First-principles data

crystal, symmetry, system, observed, method, result
rhombohedral B2 Ge1 Mg1 O6, "R-3, #148", 2 GPa, -, DFT-HSE06, unit-cell parameter a 4.556 Å; unit-cell edge length c 14.33 Å; ρ_calc 4.149 g/cm³; average nearest-neighbor distance 1.497 Å; shortest O nearest-neighbour distance 1.373 Å; maximum first-shell bond length around oxygen 1.373 Å
rhombohedral Hf3 O8 Ti1, "R-3m, #166", 12 GPa, -, DFT-HSE06, unit-cell parameter a 3.479 Å; unit-cell edge length c 33.71 Å; ρ_calc 10.03 g/cm³; average nearest-neighbor distance 2.092 Å; shortest O nearest-neighbour distance 1.997 Å; maximum first-shell bond length around oxygen 2.445 Å
triclinic C14H14N4O4, "P-1, #2", 1 GPa, -, HSE06+D3, unit-cell parameter a 4.609 Å; b-axis length 8.523 Å; unit-cell edge length c 8.757 Å; ρ_calc 1.573 g/cm³; average nearest-neighbor distance 1.134 Å; shortest H nearest-neighbour distance 1.038 Å
orthorhombic Ca1 O8 Sr1 Y4, "Amm2, #38", -, -, DFT-r2SCAN, unit-cell parameter a 11.00 Å; b-axis length 3.333 Å; unit-cell edge length c 11.07 Å; ρ_calc 4.999 g/cm³; average nearest-neighbor distance 2.266 Å
hexagonal Ag1 Ba1 Bi1, "P6_3/mmc, #194", +3% biaxial strain parallel to (11-20), "unstrained Ag1 Ba1 Bi1 (P63/mmc): a = 4.942, c = 9.125 Å (293 K, diffraction)", DFT-PBEsol, unit-cell parameter a 5.011 Å; unit-cell edge length c 9.396 Å; ρ_calc 7.564 g/cm³; average nearest-neighbor distance 3.116 Å; shortest Ba nearest-neighbour distance 3.658 Å; maximum first-shell bond length around barium 3.785 Å
tetragonal Al2 Cu2 Pd2 Ti1 Zr1, "P-4m2, #115", under uniaxial strain of +0.75% in the [001] direction, -, DFT-r2SCAN, unit-cell parameter a 4.357 Å; unit-cell edge length c 6.348 Å; ρ_calc 7.345 g/cm³; average nearest-neighbor distance 2.661 Å; shortest Al nearest-neighbour distance 2.626 Å; maximum first-shell bond length around aluminum 3.174 Å
cubic Ca3 Ge1 O5, "P-43m, #215", -, "Ca3 Ge1 O5 (triclinic, P-1): density = 3.55 g/cm³", DFT-HSE06, unit-cell parameter a 5.065 Å; ρ_calc 3.486 g/cm³; average nearest-neighbor distance 2.042 Å; shortest O nearest-neighbour distance 1.740 Å; maximum first-shell bond length around oxygen 2.647 Å
trigonal Ag1 Cu8, "P-31m, #162", under uniaxial strain of -0.5% in the [1-100] direction, -, DFT-r2SCAN, unit-cell parameter a 4.467 Å; unit-cell edge length c 6.302 Å; ρ_calc 9.364 g/cm³; average nearest-neighbor distance 2.512 Å; shortest Ag nearest-neighbour distance 2.577 Å; maximum first-shell bond length around silver 2.623 Å
wolframite indium niobate, -, under uniaxial strain of -1.6% in the [100] direction, "InNbO4 (P2/c): a = 4.843, b = 5.771, c = 5.149 Å (powder X-ray diffraction at ambient conditions, on the paper's own axes)", DFT-r2SCAN, unit-cell parameter a 4.784 Å; b-axis length 5.845 Å; unit-cell edge length c 5.187 Å; ρ_calc 6.222 g/cm³; average nearest-neighbor distance 1.955 Å; shortest In nearest-neighbour distance 2.117 Å
Cu2InGaSe4, I-4, -, -, DFT-PBEsol, unit-cell parameter a 5.615 Å; unit-cell edge length c 12.28 Å; ρ_calc 5.383 g/cm³; average nearest-neighbor distance 2.328 Å
tetragonal Br1 Ce2 Cl1 Se2, "P-4m2, #115", under uniaxial strain of -1% in the [001] direction, -, DFT-PBEsol, unit-cell parameter a 4.334 Å; unit-cell edge length c 7.707 Å; ρ_calc 6.350 g/cm³; average nearest-neighbor distance 2.928 Å; shortest Se nearest-neighbour distance 2.896 Å; maximum first-shell bond length around selenium 3.779 Å
tetragonal Al1 Ga3 Pt4 Sr2, "P-4m2, #115", under uniaxial strain of +1% in the [001] direction, -, DFT-r2SCAN, unit-cell parameter a 4.221 Å; unit-cell edge length c 10.98 Å; ρ_calc 10.11 g/cm³; average nearest-neighbor distance 2.692 Å; shortest Al nearest-neighbour distance 2.552 Å; maximum first-shell bond length around aluminum 2.552 Å
InCuFe2S4, I-42m, -0.75% biaxial strain in the (001) plane, -, DFT-PBEsol, unit-cell parameter a 5.284 Å; unit-cell edge length c 10.70 Å; ρ_calc 4.649 g/cm³; average nearest-neighbor distance 2.267 Å; shortest Cu nearest-neighbour distance 2.262 Å; maximum first-shell bond length around copper 2.262 Å
monoclinic O4 P1 Tl1 V1, "C2/c, #15", -, -, PBE+U, unit-cell parameter a 6.421 Å; b-axis length 7.794 Å; unit-cell edge length c 18.05 Å; cell angle beta (conventional cell) 93.60 °
1:2 ordered perovskite barium magnesium tantalate, -, 3 GPa, "Ba3MgTa2O9 (hexagonal perovskite, P-3m1) at ambient pressure: density = 7.637 g/cm³ (ceramic, X-ray density); Ba3MgTa2O9 (trigonal, P-3m1) at ambient pressure: a = 5.782, c = 7.067 Å", DFT-HSE06, unit-cell parameter a 5.734 Å; unit-cell edge length c 7.048 Å; ρ_calc 7.795 g/cm³; average nearest-neighbor distance 2.150 Å; shortest Ba nearest-neighbour distance 2.855 Å; maximum first-shell bond length around barium 2.895 Å
monoclinic C18H10Cl2N2, "P2_1/c, #14", -, "a = 14.73, b = 5.803, c = 7.654 Å (single crystal, 113 K, single-crystal X-ray diffraction, on the paper's own axes)", HSE06+D3, unit-cell parameter a 14.83 Å; b-axis length 5.830 Å; unit-cell edge length c 7.948 Å; ρ_calc 1.604 g/cm³; average nearest-neighbor distance 1.207 Å; cell angle beta (conventional cell) 101.4 °
monoclinic Ge1 Se2 Sn1, "Pm, #6", -, -, r2SCAN+rVV10, unit-cell parameter a 9.100 Å; b-axis length 3.970 Å; unit-cell edge length c 11.31 Å; ρ_calc 5.679 g/cm³; average nearest-neighbor distance 2.629 Å; cell angle beta (conventional cell) 90.25 °
trigonal B1 Ga1 P2, "P3m1, #156", -, -, DFT-r2SCAN, unit-cell parameter a 3.508 Å; unit-cell edge length c 11.84 Å; ρ_calc 3.750 g/cm³; average nearest-neighbor distance 2.100 Å; shortest Ga nearest-neighbour distance 2.246 Å; maximum first-shell bond length around gallium 2.345 Å
tetragonal Ge3 Ru4 V1, "I4/mmm, #139", -, -, DFT-PBEsol, unit-cell parameter a 4.225 Å; unit-cell edge length c 12.00 Å; ρ_calc 10.44 g/cm³; average nearest-neighbor distance 2.576 Å
HfOSe, P4/nmm, -1.5% biaxial strain in the (110) plane, -, DFT-HSE06, unit-cell parameter a 3.603 Å; unit-cell edge length c 6.540 Å; ρ_calc 10.70 g/cm³; average nearest-neighbor distance 2.378 Å; shortest Se nearest-neighbour distance 2.794 Å; maximum first-shell bond length around selenium 3.084 Å
Al4N2AsSb, P3m1, at 20 GPa, -, DFT-PBEsol, unit-cell parameter a 2.990 Å; unit-cell edge length c 14.05 Å; ρ_calc 5.080 g/cm³; average nearest-neighbor distance 2.085 Å; shortest N nearest-neighbour distance 1.817 Å; maximum first-shell bond length around nitrogen 1.877 Å
hexagonal lanthanum oxide, "P-3m1, #164", +2% biaxial strain parallel to (11-20), "unstrained La2O3 (P-3m1): a = 3.93, c = 6.139 Å (powder X-ray diffraction), density = 6.51 g/cm³ (theoretical full density)", DFT-PBEsol, unit-cell parameter a 3.945 Å; unit-cell edge length c 6.157 Å; ρ_calc 6.654 g/cm³; average nearest-neighbor distance 2.420 Å; shortest O nearest-neighbour distance 2.352 Å; maximum first-shell bond length around oxygen 2.785 Å
orthorhombic Ga2 Mg1 N4 Sn1, "Pmm2, #25", -, -, DFT-HSE06, unit-cell parameter a 3.287 Å; b-axis length 6.592 Å; unit-cell edge length c 4.656 Å; ρ_calc 5.571 g/cm³; average nearest-neighbor distance 1.969 Å; shortest Ga nearest-neighbour distance 1.891 Å
tetragonal Bi2 Ni1 Ru1 Ti2, "I-42d, #122", +0.8% biaxial strain parallel to (001), -, DFT-HSE06, unit-cell parameter a 6.166 Å; unit-cell edge length c 12.11 Å; ρ_calc 9.716 g/cm³; average nearest-neighbor distance 2.600 Å; shortest Bi nearest-neighbour distance 2.594 Å; maximum first-shell bond length around bismuth 3.107 Å